{"formula": "B31 nickel monosilicide", "xc": "r2SCAN+rVV10", "formation energy [eV/atom]": -0.49, "measured": "formation enthalpy -86.3 kJ/mol"}
{"formula": "cerium(III) oxide (Ce2O3)", "sg": "#164", "xc": "PBE+D3", "lattice constant a [Å]": 3.814, "lattice constant c [Å]": 5.996, "measured": "a = 3.88, c = 6.06 Å (D5_2 type, trigonal)"}
{"formula": "Tl2Hg3Se4", "sg": "#15", "case": "structure from r2SCAN with the rVV10 vdW correction", "xc": "evGW0", "computed band gap [eV]": 2.01, "measured": "optical gap 1.57 eV (at an unstated temperature)"}
{"formula": "marcasite-type ruthenium diarsenide", "sg": "#58", "xc": "OFR2", "volume [Å³/atom]": 16.7, "measured": "volume 16.61 Å³/atom (diffraction)"}
{"formula": "monazite neodymium phosphate", "xc": "HSEsol", "bulk modulus [GPa]": 131, "measured": "bulk modulus 127 GPa (polycrystal)"}
{"formula": "lithium azide (LiN3)", "sg": "#12", "xc": "vdW-DF-cx", "isotropic shear modulus [GPa]": 15.2, "isotropic Young's modulus [GPa]": 39.9, "isotropic Poisson's ratio": 0.311, "elastic constant C11 [GPa]": 66.7, "elastic constant C12 [GPa]": 17.0, "elastic constant C13 [GPa]": 15.4}
{"formula": "HgF2", "sg": "Fm-3m", "xc": "SCAN", "lattice constant a [Å]": 5.537, "measured": "a = 5.54 Å (fluorite type)"}
{"formula": "KEuSiS4", "sg": "#4", "xc": "DFT-PBEsol", "spin moment of Eu [μB]": 6.34}
{"formula": "CoSb2O6", "sg": "P42/mnm", "xc": "BLYP", "formation energy [eV/atom]": -1.19}
{"formula": "delafossite copper gallium oxide", "sg": "#166", "xc": "PET-OMAD, harmonic, on a structure that the potential relaxed and DFT didn't", "remark": "without LO-TO splitting", "highest zone-center phonon [cm-1]": 696, "measured": "highest zone-centre phonon 729 cm⁻¹ (rhombohedral delafossite, Raman spectroscopy)"}
{"formula": "vanadium (V)", "sg": "#229", "xc": "revPBE+D3", "magnetic moment [μB/atom]": 0.00}
{"formula": "chalcopyrite manganese germanium diarsenide", "case": "geometry: r2SCAN", "xc": "LC-ωPBE", "computed band gap [eV]": 5.96}
{"formula": "rutile-type iridium oxide", "xc": "vdW-DF3-opt2", "spin moment of Ir [μB]": 0.00}
{"formula": "GdCd4O(BO3)3", "sg": "#8", "xc": "DFT-PBE", "formation energy [eV/atom]": -2.00}
{"formula": "alpha-BaZn2As2", "sg": "Pnma", "xc": "r2SCANh", "lattice constant a [Å]": 10.029, "lattice constant b [Å]": 4.248, "lattice constant c [Å]": 10.862, "measured": "a = 10.01, b = 4.246, c = 10.91 Å (diffraction, on the paper's own axes)"}
{"formula": "h-yttrium manganite", "sg": "#185", "xc": "PBE0", "magnetic moment [μB/atom]": 0.27, "measured": "YMnO3 (hexagonal, P63cm): saturation moment per atom 0.04 μB (in a saturating field, average per Mn over oxygen-deficient strained film on Al2O3 with coexisting ferromagnetic and antiferromagnetic regions, SQUID magnetometry)"}
{"formula": "Ba3Ho2P4S16", "sg": "#60", "case": "geometry: r2SCAN", "xc": "G0W0@r2SCAN", "remark": "4f levels left out", "computed least direct gap [eV]": 4.16}
{"formula": "Ba(IO3)2·H2O", "sg": "#15", "xc": "B3LYP", "volume [Å³/atom]": 16.1, "measured": "volume 14.91 Å³/atom (diffraction)"}
{"formula": "awaruite (FeNi3)", "xc": "r2SCAN+D3", "elastic constant C33 [GPa]": 307, "elastic constant C44 [GPa]": 153, "elastic constant C66 [GPa]": 153, "measured": "C44 124 GPa (298 K)"}
{"formula": "Al2SiO4(OH)2", "sg": "#62", "xc": "BLYP", "isotropic shear modulus [GPa]": 94.6, "isotropic Young's modulus [GPa]": 232, "isotropic Poisson's ratio": 0.224, "elastic constant C11 [GPa]": 312, "elastic constant C12 [GPa]": 73.7, "elastic constant C13 [GPa]": 106}
{"formula": "magnetite (iron(II,III) oxide)", "xc": "DFT-r2SCAN", "cohesive energy [eV per atom]": 5.25, "measured": "cohesive energy 5 eV per atom (heat of atomization of crystalline solid)"}
{"formula": "orthorhombic tin selenide", "sg": "#62", "case": "structure from r2SCAN with the rVV10 vdW correction", "xc": "LC-ωPBE", "computed least direct gap [eV]": 5.10, "measured": "smallest direct gap 1.05 eV (orthorhombic layered Pmcn, 300 K, polarised white-light reflection/transmission)"}
{"formula": "Li", "sg": "Im-3m", "xc": "vdW-DF-cx", "lattice constant a [Å]": 3.482, "measured": "a = 3.509 Å (bcc, 293 K)"}
{"formula": "RuIn3", "sg": "#136", "xc": "DFT (LDA)", "lattice constant a [Å]": 6.915, "lattice constant c [Å]": 7.172, "measured": "a = 6.995, c = 7.236 Å (powder X-ray diffraction)"}